{"compound": "monoclinic silver carbonate", "method": "HSE06@PBE", "computed direct band gap [eV]": 2.584}
{"compound": "InS (indium monosulfide)", "space_group": "I4/mcm, No. 140", "system": "P = 2 GPa", "method": "DFT (r2SCAN)", "volume [Å^3/atom]": 24.2, "experiment": "InS (Pnnm) at ambient pressure: volume 23.29 Å³/atom (diffraction)"}
{"compound": "ScLuF6", "space_group": "P2/m, No. 10", "system": "in the YLuF6 lattice", "method": "DFT-PBEsol", "computed direct band gap [eV]": 4.994}
{"compound": "SiGe", "space_group": "P3m1, No. 156", "system": "biaxially strained by +3.6% in the (0001) plane, cell otherwise fixed", "method": "Tersoff (force field)", "wavenumber of the lowest-lying optical phonon at the Brillouin zone centre (negative if imaginary) [cm-1]": 94.50}
{"compound": "AuBr", "space_group": "I41/amd", "method": "DFT-PBE", "computed energy gap [eV]": 1.98}
{"compound": "SnSi5C6", "space_group": "R3, No. 146", "method": "DFT-PBE", "remark": "doubtful: it includes the strain energy of another functional's geometry", "formation energy from the elements [eV atom⁻¹]": -0.02}
{"compound": "Mn2FePd9", "space_group": "P4/mmm", "method": "DFT-PBE", "crystallographic density D_x [g cm⁻³]": 10.40, "average nearest-neighbor distance [Å]": 2.751, "lattice parameter a [Å]": 3.910, "lattice constant c [Å]": 11.74, "mean bond length between the Pd site and its 12 nearest neighbours [Å]": 2.765}
{"compound": "In2PAs", "space_group": "P3m1", "system": "+3% biaxial strain in the (0001) plane, other dimensions held", "method": "PET-OMat-S+D3(BJ) (machine-learned potential)", "strain energy [meV atom⁻¹]": 20.03, "mean in-plane stress (negative in compression) [GPa]": 3.691}
{"compound": "TaNbCo4", "space_group": "F-43m, No. 216", "method": "DFT-PBEsol", "formation energy from the elements [eV atom⁻¹]": -0.23}
{"compound": "BiSb7", "space_group": "R3m, No. 160", "method": "r2SCAN+D3(BJ)", "remark": "without LO-TO splitting", "highest optical phonon frequency at Γ [cm-1]": 157}
{"compound": "NaAgClBr", "space_group": "R3m", "system": "-1.5% biaxial strain in the (0001) plane", "method": "DFT-PBEsol", "wavenumber of the lowest-lying optical phonon at the Brillouin zone centre (negative if imaginary) [cm-1]": 75.71, "mean electronic dielectric constant ε_∞": 3.884}
{"compound": "ThCr2Si2-type BaRu2As2", "system": "-0.75% equibiaxial strain in (001)", "method": "PET-MAD-S 1.6 (machine-learned potential)", "volume [Å^3/atom]": 21.3}
{"compound": "InCuO", "space_group": "Cmme, No. 67", "method": "DFT (LDA)", "remark": "doubtful: it includes the strain energy of another functional's geometry", "formation energy from the elements [eV atom⁻¹]": -0.56}
{"compound": "TiHfCN", "space_group": "R3m, No. 160", "method": "DFT-PBEsol", "density of states N(E) averaged over approximately E_F ± 0.2 eV [states/eV per atom]": 0.295, "average Fermi velocity [10⁵ m/s]": 6.683}
{"compound": "Ti3IrSi4", "space_group": "Pm, No. 6", "system": "under uniaxial strain of -3% in the [001] direction, other dimensions fixed", "method": "DFT-PBEsol", "average nearest-neighbor distance [Å]": 2.463, "minimum first-shell distance around Si [Å]": 2.416, "maximum first-shell bond length around silicon [Å]": 2.686}
{"compound": "NaCl-type tin selenide", "system": "+2.4% equibiaxial strain in (110)", "method": "DFT-PBEsol", "computed energy gap [eV]": 0.00, "experiment": "unstrained SnSe (B29, Pnma): band gap 0.88 eV"}